| crystal | symmetry | case | theory | remark | result | measured |
|---|---|---|---|---|---|---|
| CdSn₂Te₃ | I4/mmm | - | OFR2 | - | electronic density of states near the Fermi level (within about 0.2 eV) 0.176 states/eV per atom | - |
| NbVFe₂ | P4/mmm | (110) face, 5.9 Å thick | GGA-PBEsol | doubtful | surface energy per unit area 2.91 J/m² | - |
| Ba₅Nb₄O₁₅ | P-3m1 | barium-site scandium (site 3 of 3), 1 out of 5 | r2SCAN meta-GGA | - | lattice parameter along the a axis 5.831 Å; c-axis length 11.84 Å; doped-site bond distance d_avg, averaged over the 12 nearest neighbours 2.861 Å; per-atom volume change ΔV/V_0 -0.724 % | - |
| Ti5InGa2 | I4/mcm | - | AM05 | - | electronic density of states near the Fermi level (within about 0.4 eV) 1.309 states/eV per atom | - |
| EuHgPb | P6₃mc | (10-10) face, 4.3 Å thick | HSE06 hybrid DFT | - | calculated VBM–CBM gap 0.00 eV | - |
| LaNbO4 | I41/a | Zn substituting for Nb, 1 in 10 | SevenNet-0 (machine-learned potential) | - | substitution energy E_sub 9.44 eV | - |
| Au₈Zn₂Sn | C2/m | - | GGA-PBEsol | - | θ_D from elastic constants 163.7 K | - |
| CdSiP₂ | I-42d | (110) face, 10.0 Å thick | GGA-PBEsol | - | ionization energy 5.48 eV | - |
| Hf₃Ge₂ | P4/mbm | germanium-site magnesium, 1 out of 12 | r2SCAN meta-GGA | - | electronic density of states near the Fermi level (within about 0.4 eV) 0.638 states/eV per atom | - |
| LaCoZn | P-62m | (10-10) face, 18.2 Å thick | optPBE-vdW | - | workfunction 3.01 eV | - |
| ZB InP | - | - | r2SCAN meta-GGA | - | shear modulus (VRH average) 34.73 GPa; Hill-averaged Young's modulus 89.12 GPa; C11 98.50 GPa; C12 53.48 GPa; C44 46.45 GPa; ν_H 0.283 | shear modulus = 33 GPa, Young's modulus = 89 GPa, C11 = 102.2 GPa (zinc-blende, single crystal, 298 K, average of three measurements, ultrasound velocity), C12 = 56.1 GPa, C44 = 46 GPa (single crystal, 298 K), Poisson's ratio = 0.36 |
| HfCo2P2 | P-3m1 | (10-11) surface, 13.9 Å film | HSE06 hybrid DFT | - | electronic density of states near the Fermi level (within about 0.2 eV) 0.456 states/eV per atom | - |
| InGa₃AsSb₃ | Pm | antimony-site phosphorus (site 2 of 3), 1 out of 12 | r2SCAN meta-GGA | - | substitution energy E_sub -0.65 eV | - |
| Ag5Cu3 | P-4m2 | neutral Ag vacancy (site 3 of 4), 32-atom cell | EV93 | - | electronic density of states near the Fermi level (within about 0.4 eV) 0.290 states/eV per atom | - |
| Ba₄PBiO | I4mm | bismuth-site selenium, 1 out of 5 | r2SCAN meta-GGA | - | lattice parameter along the a axis 5.158 Å; c-axis length 18.21 Å; doped-site bond distance d_avg, averaged over the 9 nearest neighbours 3.698 Å; per-atom volume change ΔV/V_0 -1.667 % | - |
| BiAs₇Se₁₂ | Pm | - | PET-OMAD-S (machine-learned potential) | - | highest phonon frequency at q = 0 for the cell used in the calculation 255.1 1/cm | - |
| VCrCl4I2 | C2/m | - | r²SCAN+rVV10 | not the ground state; doubtful: the cell and its end members may not have kept one structure | alloy formation enthalpy from the Cmcm parent compounds VCl₂I and CrCl₂I 9.306 meV/atom | - |
| SrCaPtAl | R3m | Au substituting for Pt, 7.69% Au | rMS-RPBEl | - | electronic density of states near the Fermi level (within about 0.4 eV) 0.773 states/eV per atom | - |
| TaMoC₂ | P-3m1 | neutral tantalum vacancy defect, supercell of 36 atoms | r²SCAN+SOC | - | electronic density of states near the Fermi level (within about 0.4 eV) 0.495 states/eV per atom | - |
| SrY2Sn9 | P4/mmm | Hf substituting for Y, 1 in 4 | PET-OMat-S (machine-learned potential) | - | substitution energy E_sub 1.82 eV | - |
| Ba₆Bi₃O₂ | I4/mmm | - | HSE06 hybrid DFT | - | electronic density of states near the Fermi level (within about 0.4 eV) 0.571 states/eV per atom | - |
| HfRh₂Al₅ | I4/mmm | (100) face, 4.1 Å thick | optPBE-vdW | doubtful: it includes the strain energy of another functional's geometry | surface energy per unit area 1.87 J/m² | - |
| Hf₂MnCo₃ | R-3m | - | HSE06 hybrid DFT | - | electronic density of states near the Fermi level (within about 0.4 eV) 0.410 states/eV per atom; spin polarisation in the vicinity of the Fermi level -3.67 %; maximum atom-resolved spin moment 3.276 Bohr magnetons | - |
| Sc3MnAl3Si2 | P31m | neutral Sc vacancy, 27-atom cell, from the pure elements | PET-OMat-S (machine-learned potential) | not the ground state | defect formation energy 3.28 eV | - |